Within DFT-PBEsol, FeAsS (space group P21/c) is found to have a volume of 14.0 Å³ per atom. As measured, it has a volume of 14.62 Å³/atom (diffraction). A sheet of TiZrPTe2 (space group R3m) (2 layers) was studied in PBE+D2, where its work function equals 5.01 eV. Within DFT-PBE, a (0 0 1)-oriented surface of orthorhombic TiTa2Si6 (titanium tantalum silicide) (space group C222, No. 21) (d_slab = 19.7 Å) is found to have a work function of 4.11 eV. orthorhombic Ta2W2CN3(1 0 0) surface (space group Imm2, No. 44) (d_slab = 5.8 Å) was studied in PET-OMat-S (machine-learned potential), where its surface energy equals 2.51 J/m². orthorhombic LaTeO (space group Cmce, No. 64) was studied in MACE-MPA-0 (machine-learned potential), where its elastic Debye temperature equals 213.9 K. The neutral point defect Li_i in rhombohedral GeSb2Se2Te2 (space group R3m, No. 160) (28-atom simulation cell, with respect to the elemental phases) was studied in SevenNet-0 (machine-learned potential) (remark: doubtful: it includes the strain energy of another functional's geometry), where its formation energy equals -1.27 eV. FeCo8Se8 (space group Fm-3m) was studied in PET-OMat-S (machine-learned potential), where its shear modulus (Hill average) equals 40.44 GPa, its Young's modulus (Hill average) equals 106.3 GPa, its elastic constant C11 equals 156.9 GPa, its elastic constant C12 equals 64.30 GPa, its elastic constant C44 equals 36.94 GPa and its highest zone-centre vibration of the computed cell equals 316.5 cm⁻¹. orthorhombic ZrSnSi2O8 (space group Immm, No. 71) was studied in SevenNet-l3i5 (machine-learned potential), where its bulk modulus equals 228 GPa. A (1 1 0)-oriented surface of orthorhombic YAlSi (yttrium aluminum silicide) (space group Cmcm, No. 63) (d_slab = 3.7 Å) was studied in DFT-PBE, where its density of states within about 0.2 eV of the Fermi level equals 0.814 states/eV per atom. Within MACE-MPA-0 (machine-learned potential), α-quartz SiO2 (space group P3121) is found to have a volume of 13.4 Å³ per atom. In experiments on it, the volume is 12.55 Å³/atom (diffraction). Within SCAN, the point defect Ga_Si (next to 4 C) in trigonal Si2CGe (space group P3m1, No. 156) (6.25% Ga substitution) (remark: doubtful) is found to have a density of states within about 0.4 eV of the Fermi level of 0.084 states/eV per atom. Within DFT-PBEsol, monoclinic Pt3TeSSe4(0 1 0) surface (space group Cm, No. 8) (d_slab = 5.7 Å) is found to have a work function of 5.37 eV. monoclinic Pt2S2SeTe (space group Cm, No. 8) was studied in DFT (LDA), where its volume equals 19.0 Å³ per atom. orthorhombic Ta-W-Mo compound TaWMo(0 1 0) surface (space group Fmm2, No. 42) (d_slab = 9.2 Å) was studied in DFT-PBE, where its surface energy equals 2.79 J/m². The neutral point defect Va_Si (site 3 of 3) in monoclinic Ge3Si3N8 (space group Pm, No. 6) (28-atom simulation cell, with respect to the elemental phases) was studied in rSCAN (remark: doubtful: it includes the strain energy of another functional's geometry), where its formation energy equals 11.65 eV. The (11-20) surface of Pb2SSe (space group R-3m) (6.4 Å film) was studied in DFT-PBEsol (remark: doubtful: the cell's symmetry or starting geometry may have kept it from a lower structure), where its work function equals 4.37 eV. Within r²SCAN+D3(BJ), trigonal TiSn2S4Se2 (space group P3m1, No. 156) is found to have a theoretical widest gap near the Fermi level of 0.439 eV and a theoretical gap between filled and empty levels of 0.439 eV. Within DFT-r2SCAN, Li16BC15 (space group Fmm2) is found to have a largest spin moment on one atom of 0.371 μB. Within revPBE, Si3CGe2 (space group P3m1) is found to have a density of states within about 0.4 eV of the Fermi level of 0.134 states/eV per atom. MoSi2-type Ti2Zn(0 0 1) surface (space group I4/mmm, No. 139) (d_slab = 10.7 Å) was studied in DFT-PBEsol, where its work function equals 4.11 eV. A (0 1 0)-oriented surface of orthorhombic TaNb2WO8 (tantalum niobium tungsten oxide) (space group Cmm2, No. 35) (d_slab = 7.0 Å) was studied in DFT-PBE (remark: doubtful: it includes the strain energy of another functional's geometry), where its surface energy equals 1.04 J/m². The point defect N_O in rutile hafnium dioxide (substituted fraction x = 1/16) was studied in DFT-PBEsol (remark: doubtful), where its largest spin moment on one atom equals 0.258 μB. Within DFT (LDA), rhombohedral Sn3SSe5 (space group R3, No. 146) (remark: doubtful: it includes the strain energy of another functional's geometry) is found to have a formation energy of -0.36 eV per atom. Within DFT-PBEsol, monoclinic Cr3Se4(0 0 1) surface (space group C2/m, No. 12) (d_slab = 17.2 Å) is found to have a work function of 4.83 eV.